First-principles data

beta-Sn₃N₄, (101̄0) face, 7.6 Å slab
functional: r²SCAN+rVV10
ionization potential: 6.08 eV
observed: Sn3N4 (Fd-3m): ionisation energy 5.9 eV (film)

zinc-blende GaP, (110) face, 9.7 Å slab
functional: PBEsol
ionization potential: 5.36 eV
observed: ionisation energy 5.98 eV (single crystal, (110) face, 1x1 surface)

monoclinic GaAlAsP [No. 8], (010) face, 11.8 Å slab
functional: PBE
ionization potential: 5.29 eV

scheelite CaWO₄, (001) face, 5.8 Å slab
functional: PBE
ionization potential: 7.53 eV

trigonal Cd₂SeTe [No. 156], (112̄0) face, 6.7 Å slab
functional: HSE06@PBE
ionization potential: 6.08 eV

MgZn2O3 [Immm], (001) surface, 13.5 Å film
functional: PBE
ionization potential: 5.37 eV

monoclinic WMoS₄ [No. 6], ultrathin sheet, 4 monolayers
functional: PBE+D3(BJ)
remark: doubtful
ionization potential: 5.24 eV

wurtzite ZnS [P63mc], (10-10) surface, 16.4 Å film
functional: HSE06@PBE
ionization potential: 6.79 eV
observed: ZnS (phase not stated): ionisation energy 7.5 eV (photothreshold)

wurtzite MgTe, (101̄0) face, 15.8 Å slab
functional: PBE
ionization potential: 5.80 eV

monoclinic In₃Se₂S [No. 8], ultrathin sheet, 2 monolayers
functional: HSE06@PBE
ionization potential: 6.16 eV

CsI, (110)-oriented film, thickness of about 11 Å, with substitution of the outermost Cs by Rb
functional: LDA
ionization potential: 5.50 eV

brucite-type H₂FeO₂, ultrathin sheet, 3 monolayers
functional: r²SCAN+rVV10
ionization potential: 1.24 eV

GeBiSbSe₄, neutral Bi antisite on the Sb site in a sheet, 28-atom host supercell
functional: r2SCAN
remark: doubtful
ionization potential: 4.86 eV

wurtzite InN [No. 186], (101̄0) face, 12.3 Å slab
functional: PBEsol
ionization potential: 5.18 eV

trigonal In₆P₃SbAs₂ [No. 157], (101̄0) face, 6.4 Å slab
functional: r²SCAN+rVV10
ionization potential: 5.40 eV

orthorhombic LiMgN, (001) face, 10.0 Å slab
functional: PBEsol
ionization potential: 2.92 eV

HfO2 [P42/nmc], (100) surface, 3.6 Å film
functional: HSE06@PBE
ionization potential: 7.25 eV

AlAs, (110)-oriented film, ~12 Å thick
functional: LDA
ionization potential: 5.52 eV

KAlF4, (100) film, about 7 Å thick (on the ordered crystal's own axes), with Br for the outermost F
functional: r2SCAN
ionization potential: 7.21 eV

rhombohedral SnSb₂Te₄ [No. 166], ultrathin sheet, 2 monolayers
functional: rev-vdW-DF2
ionization potential: 4.87 eV

trigonal ZrAsBr [No. 156], ultrathin sheet, 1-layer
functional: r2SCAN
remark: doubtful
ionization potential: 5.45 eV

In₂Sb₂TeSe₅, ultrathin sheet
functional: r2SCAN
remark: doubtful
ionization potential: 5.91 eV

HfTiO4 [C2/m], (100) surface, 15.1 Å film
functional: rSCAN
ionization potential: 6.28 eV

cubic GeTe [No. 225], (100) face, 12.0 Å slab
functional: r2SCAN
remark: doubtful: the cells may differ in a second way, such as a distortion that only some of them made, so their differences needn't come from the stated change
ionization potential: 4.16 eV